DFT results

crystal; symmetry; system; method; remark; result; measured
trigonal ordered Mg0.5Cd0.5S0.5Se0.5; P3m1; (11-20) slab, 8.3 Å film; HSE06@PBE; -; computed lowest direct bandgap 3.269 eV; -
rhombohedral BiSb7; R3m; -; r2SCAN meta-GGA; -; "a-axis length 8.751 Å; c-axis lattice parameter 11.71 Å"; -
NaCl-type SnSb; -; Mg_Sn, 1 in 16; r2SCAN meta-GGA; -; "a-axis length 6.125 Å; doped-site bond distance d_avg, averaged over the 6 nearest neighbours 3.038 Å; relative variation of the volume per atom -0.613 %"; -
tetragonal ZrSiS; P4/nmm; neutral V_S, 24-atom cell, from the pure elements; DFT (PBE); doubtful: it includes the strain energy of another functional's geometry; formation energy E_f 3.36 eV; -
beta-Si3N4; -; neutral H_i, 28-atom cell; DFT (PBE); -; largest local spin magnetic moment μ_spin 0.081 μ_B; -
triclinic ordered MgSn0.25Ge0.25Si0.5N2; P1; -; DFT-LDA; -; V/N 11.6 Å³/atom; -
monoclinic ordered Al0.5Ga0.5As; Cm; -; DFT (PBEsol); -; "mean interatomic distance between gallium and its 4 nearest neighbouring atoms 2.465 Å; mean interatomic distance between aluminum and its 4 nearest neighbouring atoms 2.460 Å"; -
PtCu2; P21/m; (010) surface, 5.4 Å film; DFT (PBEsol); -; work function φ 4.91 eV; -
rock salt LaTe; -; (001) slab, 16.2 Å film; PET-OMat-S (machine-learned potential); -; specific surface energy 0.33 J m⁻²; -
Cs2SiCl3F3; Fmm2; -; DFT-LDA; -; V/N 23.4 Å³/atom; -
orthorhombic IrNiSi2; Pmn21; (100) slab, 5.2 Å film; DFT (PBE); -; specific surface energy 1.91 J m⁻²; -
cubic Ag2Cu3Se4; P-43m; -; DFT (PBEsol); -; a-axis length 5.741 Å; -
monoclinic ordered Sn0.25Si0.75O2; C2; -; DFT (PBEsol); -; "a-axis length 7.215 Å; cell length b 7.177 Å; c-axis lattice parameter 7.232 Å; density 2.935 g cm⁻³; nearest-neighbor distance averaged over all atoms 1.652 Å; mean interatomic distance between tin and its 4 nearest neighbouring atoms 1.944 Å"; -
Sc2AlIn3N6; Cm; -; PET-MAD-S 1.6+D3(BJ) (machine-learned potential); -; V/N 14.2 Å³/atom; -
rhombohedral NaInF4; R-3m; (11-20) slab, 5.8 Å film; DFT (PBE); -; computed E_gap 4.45 eV; -
MoO3-II; -; sheet, 3 layers; DFT (PBEsol); -; conduction band minimum below the vacuum level 6.81 eV; MoO3 (Pnma): electron affinity 6.4 eV
orthorhombic ordered Zr0.25Ti0.75O2; C222; neutral V_O (site 3 of 3), 36-atom cell; DFT (PBE); doubtful: the moment doesn't fit the electron count, so bands are partly filled on this k-mesh; "computed largest energy gap near the Fermi level 2.796 eV; computed gap between the highest occupied and lowest unoccupied levels 0.000 eV"; -
orthorhombic ordered Al0.5In0.25Ga0.25Te; I222; -; AM05; -; formation energy per atom -0.19 eV/atom; -
ordered HfSnTe0.5S1.5Se2; -; sheet; DFT (PBE); -; mixing energy relative to isostructural HfSnS2Se2 and HfSnTe2Se2 sheets -3.888 meV/atom; -
rhombohedral ordered Cd0.8Zn0.2Te; R3m; (11-20) slab, 4.5 Å film; r2SCAN meta-GGA; -; ionization potential (IP) 5.65 eV; -
rhombohedral ordered GaAs0.8Sb0.2; R3m; (11-20) slab, 8.3 Å film; DFT (PBEsol); doubtful: it includes the strain energy of another functional's geometry; specific surface energy 0.63 J m⁻²; -
nickeline (NiAs); P63/mmc; (11-20) slab, 7.3 Å film; DFT-LDA; -; density of electronic states g(E) within roughly 0.4 eV on either side of the Fermi level 0.639 states/eV per atom; -
Ge2SiH; -; sheet, with F for the outermost H; r2SCAN meta-GGA; -; conduction band minimum below the vacuum level 6.29 eV; -
orthorhombic Ti2CuAl; Cmmm; Zr_Ti, 12.5% Zr; DFT (PBE); -; density of electronic states g(E) within roughly 0.4 eV on either side of the Fermi level 0.912 states/eV per atom; -
cubic Cs2SnI6; Fm-3m; (111) slab, 13.9 Å film; DFT (PBE); -; conduction band minimum below the vacuum level 5.25 eV; -
orthorhombic ordered Zr0.5Ti0.5Si2; F222; (110) slab, 4.3 Å film; RPBE; -; work function φ 3.45 eV; -
InGa2Sb3; I-4m2; (100) surface, 6.6 Å film; DFT (PBEsol); doubtful; work function φ 4.53 eV; -
trigonal MgAl2; P-3m1; neutral Mg_i, 24-atom cell; revPBE; -; density of electronic states g(E) within roughly 0.4 eV on either side of the Fermi level 0.396 states/eV per atom; -
wurtzite InN; P63mc; (11-20) slab, 3.5 Å film; DFT-LDA; -; ionization potential (IP) 5.73 eV; -
orthorhombic Au2Ag7In3; Amm2; -; DFT (PBE); -; density of electronic states g(E) within roughly 0.4 eV on either side of the Fermi level 0.252 states/eV per atom; -
double perovskite Cs2AgInBr6; Fm-3m; -; HSE06 hybrid DFT; doubtful; computed largest energy gap near the Fermi level 1.171 eV; optical gap 2.36 eV (powder, diffuse reflectance)
rhombohedral ZrTiNO; R3m; -; DFT-LDA; -; density of electronic states g(E) within roughly 0.4 eV on either side of the Fermi level 0.412 states/eV per atom; -